Formula  Symmetry  Case  expt.  Theory  Result
Mg3RuPd2Ge3  P-62m  -  -  PBEsol  volume 15.9 Å³ per atom
Sr2Cu2TiSe5  C2/m  -  -  PET-OMat-S (machine-learned potential)  bulk modulus B_0 47 GPa
TiSn3S8  P3m1  -  -  r²SCAN+D3(BJ)  heat of formation -0.81 eV atom⁻¹
C2N2  Pbca  -  -  HSE06+D3  cell length a 6.138 Å; b-axis length 7.175 Å; c-axis length 6.333 Å; ρ 1.239 g cm⁻³; mean NN distance 1.153 Å; minimum first-shell coordination distance d_min of N 1.153 Å
RbK2Cu3P2  R-3m  +1.5% uniaxial strain along [11-20]  -  HSE06  c-axis length 20.04 Å; ρ 3.510 g cm⁻³; mean NN distance 2.701 Å; minimum first-shell coordination distance d_min of Cu 2.252 Å; maximum distance from Cu to its first-shell neighbors 2.253 Å; mean lateral strain ε_lat -0.433 %
Mn2FeIr2CoGa2  P-4m2  -  -  PBEsol+DMFT  calculated E_gap 0.00 eV
TiN2  Pnnm  -  -  r2SCAN  electronic density of states near the Fermi level (within about 0.2 eV) 0.124 states/eV per atom
CdZn2O3  P3m1  +0.75% biaxial strain in the (10-10) plane  -  r2SCAN  c-axis length 16.84 Å; ρ 6.045 g cm⁻³; mean NN distance 2.016 Å; minimum first-shell coordination distance d_min of Cd 2.163 Å; maximum distance from Cd to its first-shell neighbors 2.211 Å; lattice strain Δd/d_0 of the (10-10) planes -0.974 %
ZrTi2NiSi4  Pm  -1.2% biaxial strain in the (001) plane  -  PET-OMat-S (machine-learned potential)  elastic strain energy 2.360 meV/atom; average in-plane stress (tensile positive) -2.153 GPa
KCdCO3H  P-6m2  -  -  r2SCAN  cell length a 5.293 Å; c-axis length 3.857 Å; ρ 3.771 g cm⁻³; mean NN distance 1.661 Å
ferroelectric perovskite CdTiO3  Pna21  -1.5% biaxial strain in the (010) plane  unstrained CdTiO3 (Pnma): band gap = 2.8 eV (powder, diffuse reflectance)  PBEsol  calculated E_g^dir 2.277 eV
Pb4SnSe2Te3  R-3m  +2.25% biaxial strain in the (0001) plane  -  GFN1-xTB (tight binding)  volume 27.8 Å³ per atom